{"compound": "manganese aluminum (MnAl)", "space_group": "Imma, no. 74", "system": "FM state", "experiment": "MnAl (τ, P4/mmm): ordered moment 1.94 μB (for Mn)", "method": "DFT-PBEsol", "DOS near EF (about ±0.4 eV) [states/eV per atom]": 0.893, "DOS spin polarization near EF [%]": -38.80, "maximum spin magnetic moment on a single atom [μB]": 1.838}
{"compound": "K2GeBr6", "space_group": "I4/m, no. 87", "method": "DFT-HSE06", "remark": "doubtful", "orientationally averaged effective hole mass (harmonic average) [m_0]": 1.468}
{"compound": "C12H12N2Te2", "space_group": "P-1", "method": "HSE06+D3(BJ)", "calculated Eg (direct) [eV]": 2.176, "orientationally averaged effective hole mass (harmonic average) [m_0]": 1.277}
{"compound": "titanium trisulphide (TiS3)", "space_group": "P21/m, no. 11", "system": "[100], [010] shear strain component = +5.4%", "experiment": "unstrained TiS3 (P21/m): band gap 1.0 eV", "method": "rev-vdW-DF2", "remark": "doubtful: the gap is so narrow that the bands may be crossed or inverted", "calculated band gap Eg [eV]": 0.08}
{"compound": "Zr2Sn2S7Se", "space_group": "P3m1", "method": "PET-OMAD-S+D3(BJ) (machine-learned potential)", "cell volume per atom [Å³ per atom]": 21.1}
{"compound": "Mg2ZnCdO4", "space_group": "P1, no. 1", "system": "ordered Cm structure", "method": "DFT-r2SCAN", "calculated band gap Eg [eV]": 2.15}
{"compound": "ScPt5P", "space_group": "P4/mmm", "method": "MACE-MPA-0 (machine-learned potential)", "cell volume per atom [Å³ per atom]": 15.8}
{"compound": "SrCuPb", "space_group": "P63/mmc, no. 194", "method": "PET-OMAD-S (machine-learned potential)", "remark": "doubtful: it relaxed to a cell whose proportions differ from the given one's by over 8%", "compression modulus [GPa]": 35}
{"compound": "ZrCoSi", "space_group": "Pnma, no. 62", "system": "(100) in-plane biaxial strain of -3%", "method": "DFT-r2SCAN", "cell volume per atom [Å³ per atom]": 14.1}
{"compound": "LaCoGa5", "space_group": "P4/mmm", "method": "MACE-MPA-0 (machine-learned potential)", "cell volume per atom [Å³ per atom]": 18.9}
{"compound": "MoSn2S4Se2", "space_group": "C2/m, no. 12", "method": "rev-vdW-DF2", "formation enthalpy [eV per atom]": -0.44}
{"compound": "L12 PtNi3", "space_group": "Pm-3m, no. 221", "method": "MEAM (force field)", "cell volume per atom [Å³ per atom]": 12.0}
{"compound": "ThZrTiO6", "space_group": "Cm, no. 8", "system": "under uniaxial strain of -0.8% in the [100] direction", "method": "DD-RSH-CAM+SOC", "calculated Eg (direct) [eV]": 6.493}
{"compound": "Sc2CoSnGe", "space_group": "C2/m, no. 12", "method": "PBEsol+DMFT", "max. long-lived d moment (PM state) [μB]": 0.126, "maximum instantaneous local moment of a d shell [μB]": 1.395, "effective mass enhancement": 1.140}
{"compound": "CaZrN2", "space_group": "R-3m, no. 166", "system": "with the lattice vectors of SrZrN2", "method": "evGW0@r2SCAN", "calculated band gap Eg [eV]": 1.34}
{"compound": "CsHBr2", "space_group": "I4/mcm, no. 140", "system": "[110], [001] shear strain component = +1.5%", "method": "DFT-HSE06", "remark": "doubtful", "orientationally averaged effective hole mass (harmonic average) [m_0]": 1.428}